First-principles data

HSE06 run on monoclinic Cd₄MgZnSe₅Te (Cm), -1% biaxial strain parallel to (001) finished: lowest ω_opt(Γ) (< 0 if imaginary) = 35.89 cm^-1
r²SCAN run on orthorhombic BaSi₂, -1.6% biaxial strain parallel to (010) (remark: without LO-TO splitting) finished: top zone-centre optical mode = 510 cm^-1; vs expt.: BaSi2 (orthorhombic, Pnma): highest zone-centre phonon 486 cm⁻¹ (film, Raman microscopy)